MoP2 in Pa-3
functional: MACE-MPA-0 (machine-learned potential)
bulk elastic modulus: 121 GPa
observed: MoP2 (Cmc21): bulk modulus = 238 GPa (equation-of-state fit to compression data)

ScAuAg in P4/mmm
functional: r²SCAN
bulk elastic modulus: 115 GPa

PbZrO3 in P2_1/m
functional: PBEsol
bulk elastic modulus: 103 GPa
observed: PbZrO3 (orthorhombic (I), Pbam): bulk modulus = 154 GPa (K0' fixed at 4, Birch-Murnaghan fit, X-ray diffraction)

Ti3AlN2 in P6_3/mmc
functional: HSEsol
bulk elastic modulus: 211 GPa

Fe3In2 in R-3m
functional: MACE-MPA-0 (machine-learned potential)
bulk elastic modulus: 84 GPa

Mg2SrUO6 in R-3
functional: PBEsol+U+D4
bulk elastic modulus: 126 GPa

W2GaC in R3m, with the lattice vectors of Nb2GaC
functional: PET-OMAD-S (machine-learned potential)
bulk elastic modulus: 133 GPa

SrTlO6I in P312
functional: PBEsol
bulk elastic modulus: 82 GPa